First-principles data

PdPt3Se8 (space group R-3, #148), biaxially strained by +1.6% in the (0001) plane; hybrid DFT (HSE06); calculated bandgap energy 0.00 eV
MgCd2ZnSe4 (space group P-42m); PET-MAD-S 1.6 (machine-learned potential); heat of formation -0.96 eV atom⁻¹
CrNi6Sn (space group P4/mmm, #123), uniaxially strained by +1% along [001]; DFT-PBEsol; mean atomic volume 11.6 Å3/atom
beta1-Cu3Al (space group Fm-3m), -1.5% biaxial strain in the (110) plane; WC; mean atomic volume 11.7 Å3/atom
AuCuFe2O4 (space group P-6m2, #187), biaxially strained by -1.2% in the (0001) plane; DFT (LDA); D(E) averaged from about 0.2 eV below to about 0.2 eV above EF 1.148 states/eV per atom; spin polarization P close to the Fermi level -13.12 %; largest atomic spin magnetic moment 2.783 μB
ScNbMn2 (space group P4/mmm); DFT-PBEsol; mean atomic volume 14.6 Å3/atom
Cs3O4F (space group I4/mmm, #139), at a pressure of 4 GPa; PET-OMAD-S (machine-learned potential); mean atomic volume 20.4 Å3/atom
MgNa2SnS4 (space group I-4, #82); PET-OMat-S (machine-learned potential) (remark: doubtful: it relaxed to a cell whose proportions differ from the given one's by over 8%); C44 15.99 GPa; Poisson's ratio (Hill) 0.355; longitudinal wave speed cL in a polycrystal 4.058 km/s; aggregate shear-wave velocity VS 1.923 km/s; θD from elastic constants 215.6 K
Ru2Co11NiZn2 (space group I4/mmm, #139), biaxially strained by -2% in the (001) plane; PET-OMat-S (machine-learned potential); mean atomic volume 11.1 Å3/atom
CuAu-type NbIr, uniaxially strained by -1% along [001]; DFT (r2SCAN); power reflection coefficient at 589 nm 54.67 %; real refractive index (193 nm) 1.363; extinction coefficient at 193 nm 2.840
TaPt4S7Se3 (space group P3m1, #156), applied [1-100]–[0001] shear of +4.5%; HSE06+D3(BJ); calculated bandgap energy 0.00 eV
SrHfGe2O6 (space group F-43m, #216); DFT (r2SCAN) (remark: doubtful); hole effective mass (harmonic mean over directions) 1.342 m_e
Nb4PbGaC2 (space group P-6m2); PET-MAD-S 1.6 (machine-learned potential); heat of formation -0.49 eV atom⁻¹
CdBi2S4 (space group R-3m, #166); DFT (LDA); heat of formation -0.63 eV atom⁻¹
HfTeSe4 (space group C2/m, #12); rev-vdW-DF2; heat of formation -0.66 eV atom⁻¹
carbon tetrabromide (CBr4) (space group I-42m, #121); DFT (r2SCAN) (remark: doubtful); hole effective mass (harmonic mean over directions) 2.532 m_e
Ga2AlN2As (space group P3m1, #156), fixed Ga2AlN2P cell; r2SCAN+SOC; calculated bandgap energy 0.00 eV
BiAsSe2Te (space group R-3m); PET-OMat-S+D3(BJ) (machine-learned potential); Hill shear modulus 23.44 GPa; aggregate Young's modulus Y (VRH) 57.81 GPa; C11 84.11 GPa; C12 20.58 GPa; C13 22.55 GPa; C33 42.02 GPa
NiTi (space group P-3), +1% uniaxial strain along [0001]; EAM (force field) (remark: doubtful); mean atomic volume 14.2 Å3/atom [experiment: unstrained NiTi (P-3): volume 13.66 Å³/atom (diffraction)]
Pt5NiZn4 (space group P4/mmm, #123); PET-OMat-S (machine-learned potential) (remark: without LO-TO splitting); ω_max(Γ) 216 1/cm
Sc2S (space group P63mc, #186); SCAN; calculated bandgap energy 0.00 eV
TiNbSn2As2 (space group P4mm, #99), biaxially strained by +4.5% in the (001) plane; DFT (r2SCAN); lattice strain Δd/d0 of the (001) planes -2.240 %
LiPO2 (space group P21/m, #11); rev-vdW-DF2 (remark: doubtful: two programs disagree under rev-vdW-DF2); electron effective mass m* 1.06 m_e
FeCoF6 (space group R-3); hybrid DFT (HSE06); largest atomic spin magnetic moment 4.242 μB
Cs2NaZnF6 (space group Fm-3m, #225); DFT (r2SCAN); cell length a 8.700 Å; density 4.722 g/cm3; mean nearest-neighbour distance 2.232 Å; smallest first-neighbour distance of fluorine 1.967 Å; distance from F to its farthest first-shell neighbor 1.967 Å
FePd7 (space group Fm-3m, #225); SevenNet-0 (machine-learned potential); frequency of the lowest Γ-point optical mode (negative values denote imaginary frequencies) 23.97 1/cm
GeTeSe (space group P-3m1, #164); r2SCAN+rVV10; density 6.025 g/cm3; mean nearest-neighbour distance 2.672 Å; cell length a 3.707 Å; c lattice constant 25.87 Å; average Ge-site bond length (6 nearest neighbors) 2.691 Å [experiment: GeTeSe (β): density 5.2 g/cm³ (after shock compression)]
Pd8Zn2Bi (space group C2/m, #12); WC; D(E) averaged from about 0.4 eV below to about 0.4 eV above EF 0.496 states/eV per atom
Al3AsSb2 (space group Cm), on the lattice of Ga3AsSb2; DFT-PBEsol; mean nearest-neighbour distance 2.712 Å; average distance from the Al site to its first coordination shell 2.956 Å
MoVTe4 (space group P-3m1, #164); hybrid DFT (HSE06); largest atomic spin magnetic moment 1.450 μB
TaMo2 (space group Fd-3m, #227); DFT (LDA); mean atomic volume 16.3 Å3/atom
Cr2RhPt (space group Cmmm, #65), fixed V2RhPt cell; PBEsol+SOC; net magnetization 0.27 μB/atom